Calculated properties

formula; space group; system; method; remark; result; lab value
Sr4Fe2O6(CO3); Fmm2; -; r2SCAN+U; -; energy of formation -2.54 eV per atom; -
trichromium tetroxide; P-1; -; r2SCAN+U; -; "density 4.81 g/cm³; energy above competing phases 108 meV/atom"; -
MoO3Sc; R-3; -; r2SCAN meta-GGA; -; energy of formation -2.76 eV per atom; -
S5Sn2Tl2; C2/c; -; r2SCAN+rVV10; the crystal is unstable; energy given off on taking up O2 4.38 eV per molecule; -
NaLa2Ir; P4/mmm; no spin; r2SCAN meta-GGA; -; "density 6.29 g/cm³; cohesive energy 4.37 eV/atom; states at Fermi level 0.97 per eV per atom"; -
dimagnesium silicate; Pmma; -; r2SCAN meta-GGA; -; electronic permittivity by r2SCAN 2.86; -
MnFeIr2; I4/mmm; -; r2SCAN meta-GGA; -; volume 13.6 Å³ per atom; -
Ru2SiZr; Fm-3m; -; HSE06 hybrid DFT; -; calculated least direct gap 1.02 eV; -
CuFe3O6; C2; -; r2SCAN meta-GGA; -; net moment 0.10 μB per atom; -
CoH6MnRb; Imma; -; r2SCAN meta-GGA; -; net moment 0.56 μB per atom; -
Cl11Cs2Li5Zn2; R3; compare: mixture; DFT-LDA; -; "volume in LDA 24.97 Å³ per atom; formation energy in LDA -1.828 eV per atom"; -
LiLu3O5; P-1; -; r2SCAN meta-GGA; -; "density 8.74 g/cm³; energy above competing phases 56 meV/atom; cohesive energy 6.70 eV/atom"; -
NbSiTa; P4/mbm; -; GGA-PBE; -; volume 16.3 Å³ per atom; -
SrTl3; Pm-3m; -; r2SCAN meta-GGA; -; energy of formation -0.31 eV per atom; -
PtS6Sc2Sr; P-1; -; r2SCAN+rVV10; -; energy of formation -1.68 eV per atom; -
α-titanium carbosilicide; -; -; r2SCAN meta-GGA; -; bulk modulus 193 GPa; bulk modulus = 190 GPa
CoNi2Ta2; I4/mmm; -; r2SCAN meta-GGA; -; bulk modulus 226 GPa; -
Be3GaTi2; R-3m; -; r2SCAN meta-GGA; -; volume 12.1 Å³ per atom; -
tellurium chloropentafluoride; Cmcm; -; r2SCAN+D4; -; density 3.31 g/cm³; -
KCrMo2O8; P-3m1; -; r2SCAN meta-GGA; -; "density 3.52 g/cm³; energy above competing phases -22 meV/atom; cohesive energy 5.45 eV/atom"; -
NaI·2H2O; P-1; -; r2SCAN+rVV10; -; net moment 0.00 μB per atom; -
AsBO3; R3; -; r2SCAN meta-GGA; -; energy of formation -1.86 eV per atom; -
AuGeLaZn; Cmcm; -; r2SCAN meta-GGA; -; "shear modulus 19 GPa; Young's modulus 52 GPa"; -
Co2Ge3Sc3; Cmcm; -; GGA-PBE; -; volume 16.6 Å³ per atom; volume = 16.76 Å³/atom (diffraction)